Calculations on an Al interstitial defect in MgCd3Te4 in No. 38 with r2SCAN+rVV10 (remark: may include the filling of a band) yield a single-Al insertion potential of -1.01 V.
Calculations on Sc3MgRu2 in P4/mmm with r2SCAN meta-GGA yield a specific surface energy of the easiest face in its most favourable termination of 0.83 J/m2.
Calculations on Sc4SeS2 in No. 166 with r2SCAN meta-GGA yield a magnetic moment of 0.0 μB/atom.
With DFT (PBEsol), we obtain for Mo2GaC MAX phase a computed bandgap of 0.0 eV. As measured, Mo2GaC (P63/mmc) has a band gap of 0 eV (a metal, no gap).
Calculations on RbNa2NbO4 in No. 121 with HSE06 hybrid DFT yield a computed bandgap of 5.7 eV.
With an estimate of Ce³⁺'s light (r2SCAN+U ΔSCF and a learned potential's force constants), we obtain for KGd(CO3)2 in C2/c a predicted Stokes shift ΔS of the Ce³⁺ activator of 0.34 eV and an estimated FWHM of each of the two Ce³⁺ emission bands at 300 K of 241 meV.
Calculations on Ca4Al6O12Se in I-43m with HSE06 hybrid DFT yield a computed lowest direct bandgap of 4.59 eV.
Calculations on BaTe3 in No. 113 with r2SCAN+rVV10 yield an atomic volume of 35 Å³/atom.